{"formula": "trigonal Ba₂Al₂Se₅", "sg": "P3̄m1", "xc": "optB88-vdW", "V/N [Å3/atom]": 31.5}
{"formula": "HfNb", "sg": "Fd-3m", "xc": "HSE12s", "V/N [Å3/atom]": 20.1}
{"formula": "orthorhombic TaVIr₂O₈", "sg": "Immm", "xc": "r²SCAN", "V/N [Å3/atom]": 10.8}
{"formula": "tetragonal GaAl₄P₂As₃", "sg": "I4̄m2", "xc": "LDA", "V/N [Å3/atom]": 21.3}
{"formula": "Ti5Ru3", "sg": "P4/mmm", "xc": "r²SCAN+rVV10", "V/N [Å3/atom]": 14.8}
{"formula": "SiO2", "sg": "Ibam", "xc": "r²SCAN-L", "V/N [Å3/atom]": 12.7, "experiment": "SiO2 (P3221): volume = 12.58 Å³/atom (298 K, diffraction)"}
{"formula": "orthorhombic SnSi₇C₂Ge₆", "sg": "Imm2", "xc": "SG4", "V/N [Å3/atom]": 18.2}
{"formula": "tetragonal ReAlSi", "sg": "P4/nmm", "xc": "GGA-PBEsol", "V/N [Å3/atom]": 13.5}
{"formula": "tetragonal Hf₃Nb₅Ru₄", "sg": "I4/mmm", "xc": "HSE06", "V/N [Å3/atom]": 17.2}
{"formula": "orthorhombic LuInOS", "sg": "Cmme", "xc": "GGA-PBEsol", "V/N [Å3/atom]": 18.7}
{"formula": "orthorhombic Sc₂GaN₃", "sg": "Immm", "xc": "PET-OMAD-S (machine-learned potential)", "V/N [Å3/atom]": 10.6}
{"formula": "rhombohedral GaSbO₃", "sg": "R3m", "case": "under 1.5 GPa pressure", "xc": "r²SCAN+D3(BJ)-ATM+SOC", "V/N [Å3/atom]": 12.3}
{"formula": "triclinic Cu₂TlAlOSe₃", "sg": "P1", "xc": "LDA", "V/N [Å3/atom]": 19.6}
{"formula": "CdSb2PbO6", "sg": "R3", "xc": "ωB97X", "V/N [Å3/atom]": 17.1}
{"formula": "hexagonal BaNiO₃", "sg": "P6₃mc", "case": "biaxially strained by +1% in the (0001) plane", "xc": "r²SCAN", "remark": "doubtful", "V/N [Å3/atom]": 13.4, "experiment": "unstrained BaNiO3 (P63mc): volume = 13.20 Å³/atom (diffraction)"}
{"formula": "tetragonal CrFe₂Pd₂", "sg": "I4/mmm", "case": "under 4.5 GPa pressure", "xc": "PET-OMat-S (machine-learned potential)", "V/N [Å3/atom]": 12.7}